Computed values

A (100)-oriented surface of tetragonal W4Mo (I4/m) (10.6 Å thin film) was studied in DFT-PBEsol, where its γ_surf equals 3.95 J m-2. In experiments on bulk TaRh (phase not stated), the band gap is 0 eV (a metal, no gap). A (101)-oriented surface of tetragonal TaRh (P4/mmm) (9.1 Å thin film) was studied in r2SCAN+SOC, where its theoretical energy gap equals 0.00 eV. A (100)-oriented surface of orthorhombic Mg3Y2Co2 (Cmmm) (7.4 Å thin film) was studied in hybrid DFT (HSE06), where its theoretical energy gap equals 0.00 eV. As measured, undoped Pb2MoO5 (C2/m) has a band gap of 4.25 eV (single crystal, optical absorption edge). Within hybrid DFT (HSE06), a tungsten-for-molybdenum substitution in lanarkite-type dilead molybdate (25% W doping) is found to have a theoretical largest gap near E_F of 4.099 eV and a theoretical highest occupied to lowest unoccupied eigenvalue gap of 4.099 eV. A (010)-oriented surface of orthorhombic Ca2MgWN4 (Pmn21) (12.8 Å thin film) was studied in HISS (remark: doubtful: it includes the strain energy of another functional's geometry), where its γ_surf equals 0.97 J m-2. A neutral boron-on-gallium antisite defect in orthorhombic GaBP2 (Pmc21) (periodic cell with 32 atoms) was studied in DSH, where its theoretical largest gap near E_F equals 1.074 eV and its theoretical highest occupied to lowest unoccupied eigenvalue gap equals 1.074 eV. Bi substituting for Ti in Ti2GeN (P63/mmc) (25% Bi) was studied in hybrid DFT (HSE06), where its N(E) within ~0.4 eV of E_F equals 0.368 states/eV per atom. rhombohedral Mo2RuNiSi2 (R3m) was studied in DFT-PBEsol, where its N(E) within ~0.4 eV of E_F equals 0.919 states/eV per atom, its spin polarization near the Fermi level equals 6.14 % and its largest atomic spin magnetic moment equals 0.303 Bohr magnetons. A neutral fluorine vacancy (site 5 of 6) in triclinic BaRh2F12 (P-1) (periodic cell with 30 atoms) was studied in rVV10 (remark: doubtful: the result may have an error that comes from the set-up or the analysis), where its theoretical largest gap near E_F equals 0.527 eV. Within r2SCAN+rVV10, orthorhombic NbWCo3Ni3 (Amm2) is found to have a N(E) within ~0.4 eV of E_F of 0.689 states/eV per atom. Within AM05, BaSrSb2O7 (Amm2) (remark: doubtful: it includes the strain energy of another functional's geometry) is found to have a formation energy from the elements of -1.89 eV atom⁻¹. rhombohedral Li4BaAs2 (R-3m) was studied in mBEEF, where its theoretical energy gap equals 1.22 eV. The neutral oxygen interstitial in monoclinic Mg2Ru2P (C2/m) (30 atoms per supercell, pure elements as reference) was studied in DFT-PBEsol, where its formation energy E_f equals -2.28 eV. Within DFT (r2SCAN), a (11-20)-oriented surface of rhombohedral La2PTe (R3m) (17.0 Å thin film) is found to have an average nearest-neighbour interatomic distance of 2.979 angstrom, a height difference between the highest and lowest nuclei in the film of 15.41 angstrom and a minimum atomic pair distance r_min of 2.801 angstrom. Within DFT (LDA), HfZrTaSe6 (R3) is found to have a N(E) within ~0.4 eV of E_F of 0.399 states/eV per atom. Within hybrid DFT (HSE06), rhombohedral K4PdAs2 (R-3m) is found to have a N(E) within ~0.2 eV of E_F of 0.263 states/eV per atom.